Simulation summary

| crystal | space group | case | functional | remark | result | lab value |
|---|---|---|---|---|---|---|
| Mo1 V5 | P-3m1 | ε_biax = +2.4% in the (0001) plane | OFR2 | - | density of states N(E) averaged over approximately EF ± 0.2 eV 1.377 states/eV per atom; average of the two in-plane principal stresses (tension taken as positive) 3.136 GPa | - |
| Ca1 O1 Se1 Zn1 | P6_3mc | - | DFT-HSE06 | - | calculated band gap 3.15 eV | - |
| Cu2SnS3 | Imm2 | at 3 GPa | PET-OMAD-S (machine-learned potential) | - | mean atomic volume 18.8 Å^3/atom | Cu2SnS3 (Cc) at ambient pressure: volume = 20.06 Å³/atom (293 K, diffraction) |
| O4 Sb1 Ta1 | I4_1/a | - | GW (G0W0 from HSE06) | - | calculated band gap 3.64 eV | O4 Sb1 Ta1 (Pna21): band gap = 3.7 eV (powder, diffuse reflectance) |
| Lu1 Mg1 N1 O1 | P4/mmm | - | DFT-HSE06 | - | mean atomic volume 12.0 Å^3/atom | - |
| BaTiO3 | Amm2 | +1.5% shear strain between [010] and [001] | rigid-ion Morse (force field) | doubtful | strain energy Es 0.435 meV/atom; shear stress 0.726 GPa | - |
| Mg6 O8 Sn1 | Fm-3m | - | DFT-HSE06 | - | calculated band gap 5.57 eV | - |
| F6 In1 Mg1 | Fm-3m | - | DFT-PBEsol | - | mean atomic volume 16.5 Å^3/atom | - |
| As3 Ga1 In3 Sb1 | R3m | - | DFT-HSE06 | - | calculated direct band gap 0.310 eV; mh* (harmonic average over directions) 0.062 m0 | - |
| Al1 Ga1 S1 Se1 | P3m1 | - | MS0 | - | CBM effective mass 0.55 m0 | - |
| B1 Na1 O2 | I-42d | - | DFT-HSE06 | - | calculated band gap 8.18 eV | - |
| Al2 As3 Ga2 P1 | Fmm2 | ε_biax = +1.5% in the (001) plane | OFR2 | - | mean atomic volume 22.3 Å^3/atom | - |
| Bi4 S3 Te3 | Pmn2_1 | shear strain of +1.5% between the [010] and [100] directions | DD-r²SCANH | - | calculated direct band gap 1.261 eV | unstrained Bi2Te1.5S1.5 (alloy, R-3m): band gap = 0.2 eV (ARPES at 10-80 K) |
| Mg5STe4 | R3m | - | DFT-PBEsol | - | CBM effective mass 0.22 m0 | - |
| Ga1 In1 Te1 | P3m1 | uniaxial strain ε = -2% along [0001] | PET-OMAD-S (machine-learned potential) | without LO-TO splitting | highest Γ-point phonon frequency 134 cm-1 | - |
| AgReO4 | I-4 | - | AM05 | - | calculated direct band gap 2.908 eV | - |